| crystal | symmetry | system | expt. | theory | remark | result |
|---|---|---|---|---|---|---|
| BAlAsSb | R3m, No. 160 | - | - | GGA-PBEsol | - | lattice constant a 3.844 Å; lattice constant c 19.31 Å; density 4.726 g/cm³; mean distance to the nearest neighbour 2.230 Å |
| AlB4N4P | R3m | - | - | MACE-MPA-0 (machine-learned potential) | without LO-TO splitting | highest zone-center phonon 1096 cm⁻¹ |
| RuPtS$_4$ (ruthenium platinum sulfide) | Cmmm, No. 65 | - | - | PET-OMat-S (machine-learned potential) | - | volume 18.2 Å³ per atom |
| YIn2Bi2As | P-6m2 | - | - | PBE+D3(BJ) | - | volume 36.7 Å³ per atom |
| TiTaAl$_6$ intermetallic | P4/mmm, No. 123 | biaxially strained by -1% in the (001) plane | - | GGA-PBE | - | strain normal to the (001) plane 0.391 % |
| CuTe (copper telluride) | Fm-3m, No. 225 | - | CuTe (Pmmn): volume 22.45 Å³/atom (diffraction) | GGA-PBEsol | - | volume 19.6 Å³ per atom |
| Co4NiSi10 | Immm | -0.8% biaxial strain in the (001) plane | - | MACE-MPA-0 (machine-learned potential) | - | volume 12.9 Å³ per atom |
| WMoN$_2$ (tungsten molybdenum nitride) | Pmm2, No. 25 | - | - | r²SCAN | - | longest distance from N to its first shell of neighbours 2.234 Å |
| GeZrO3 | Amm2 | on the lattice of GeSnO3 | - | GGA-PBE | - | electron effective mass 0.54 electron masses |
| orthorhombic InS | - | - | volume 23.29 Å³/atom (diffraction) | MACE-MPA-0 (machine-learned potential) | - | volume 24.9 Å³ per atom |
| BaTiO3 | P4mm | on the lattice of PbTiO3 | unstrained BaTiO3 (P4mm): highest zone-centre phonon 515 cm⁻¹ (single crystal, Raman) | revPBE+U | without LO-TO splitting | highest zone-center phonon 690 cm⁻¹ |
| shandite-type Ni3Sn2S2 | R-3m | -0.5% biaxial strain in the (10-10) plane | unstrained Ni3Sn2S2 (R-3m): a = 5.471, c = 13.209 Å (powder neutron diffraction at room temperature); unstrained Ni3Sn2S2 (rhombohedral, R-3m): density 6.97 g/cm³ (calculated from X-ray cell) | GGA-PBEsol | - | lattice constant c 12.97 Å; density 7.208 g/cm³; mean distance to the nearest neighbour 2.310 Å; shortest distance from Sn to its first shell of neighbours 2.667 Å; longest distance from Sn to its first shell of neighbours 2.834 Å; strain normal to the (10-10) plane 0.503 % |